Q: What does PET-OMat-S (machine-learned potential) give for InGaN2 (Pmn21)?
A: The volume is 14 Å³/atom.

Q: What does PET-OMat-S (machine-learned potential) give for AlRu₂Nb (Fm3̄m)?
A: The volume is 15 Å³/atom.
Experimentally, it has a volume of 14.43 Å³/atom (diffraction).

Task: estimate the mBJ result for In₄SbAsP₂ (P4̄2m).
Answer: electron effective mass 0.05 m_e

Q: What does DFT-PBE give for Zn₄Mg₄Te₇Se (Pm)?
A: The hole mass (harmonic mean over directions) is 0.331 m_e and the energy of mixing from MgZnSe2 and MgZnTe2 in the P3m1 structure is 24.80 meV/atom.